According to GGA-PBE, a two-dimensional structure of MoSeTe (in-plane εxx = εyy = +1.5%) has a calculated energy band gap of 0.15 eV.
At the vdW-DF level, V2WTa in Fm-3m shows a calculated energy band gap of 0.00 eV.
At the GGA-PBE level, Sn4Ge7Si in P3m1, trigonal (under biaxial strain of +0.8% in the (0001) plane) shows a calculated energy band gap of 0.00 eV.
According to GGA-PBE, W3NbGe2Si6 in C2/m, monoclinic has a calculated energy band gap of 0.00 eV.
According to RPBE, tetragonal PbTiO3 in P4mm, tetragonal (+1.5% uniaxial deformation along [110]) has a calculated energy band gap of 2.01 eV.
According to HSE06@PBE, As2S3 in C2/m, monoclinic (at the lattice parameters of As2Se3) has a calculated energy band gap of 1.19 eV. In experiments on unstrained As2S3 (phase not stated), the band gap is 2.44 eV.
According to r2SCAN+rVV10, WS2 in R-3m, rhombohedral has a calculated energy band gap of 0.00 eV. Experimentally, WS2 (P63/mmc) has a band gap of 1.3 eV (approximate).
According to r2SCANh, BiScO3 in R-3c, rhombohedral has a calculated energy band gap of 2.97 eV.
At the DFT-LDA level, Ba2SbTaO6 in Fm-3m, cubic (P = 10 GPa) (remark: doubtful) shows a calculated energy band gap of 1.24 eV.
At the HSE06 hybrid DFT level, NbH5 in I4/m, tetragonal shows a calculated energy band gap of 0.00 eV.
At the HSE06@PBE level, Cs2Pb2F3I3 in Pmm2, orthorhombic shows a calculated energy band gap of 3.41 eV.
According to GGA-PBEsol, Mg3ZnS4 in Cmmm (at 6 GPa) has a calculated energy band gap of 1.27 eV.
According to r2SCAN meta-GGA, Rb2VCS in P-6m2, hexagonal has a calculated energy band gap of 0.00 eV.
At the GGA-PBEsol level, ordered Sc0.6In0.4N in R-3m, rhombohedral (P = 2 GPa) shows a calculated energy band gap of 1.12 eV.
According to GGA-PBE, HfZrNb3CN4 in Imm2, orthorhombic (under biaxial strain of -1% in the (001) plane) has a calculated energy band gap of 0.00 eV.
At the HSE06 hybrid DFT level, CrO3 in Ama2, orthorhombic shows a calculated energy band gap of 3.36 eV. In experiments on CrO3 (Ama2), the band gap is 2.0 eV.
According to r2SCAN+rVV10, ordered Ba0.5Sr0.25Ca0.25TiO3 in I4/mmm, tetragonal has a calculated energy band gap of 2.24 eV.
At the HSE06@PBE level, BaZrO3 in I4/mcm shows a calculated energy band gap of 5.11 eV. Experimentally, BaZrO3 (Pm-3m) has a band gap of 5.1 eV (powder, UV-vis diffuse reflectance).
According to DFT-LDA, a sheet of GeSb2Se4 (remark: doubtful: the gap is so narrow that the bands may be crossed or inverted) has a calculated energy band gap of 0.07 eV.
According to HSE03, ordered InP0.5Sb0.5 in P3m1, trigonal has a calculated energy band gap of 0.00 eV.
According to GGA-PBE, TiSi4C5 in R3m, rhombohedral (P = 4 GPa) has a calculated energy band gap of 1.16 eV.
According to PBEsol0, NbMnCoAl in F-43m (-1% biaxial strain in the (001) plane) (remark: doubtful: the step to a band edge, which was taken from another method's bands, may not hold here) has a calculated energy band gap of 1.83 eV.
At the r2SCAN meta-GGA level, RbPbI2Br in P4/mmm, tetragonal (P = 3 GPa) shows a calculated energy band gap of 1.01 eV.
At the HSE06@PBE level, RbH2PO4 in P21/m shows a calculated energy band gap of 6.77 eV.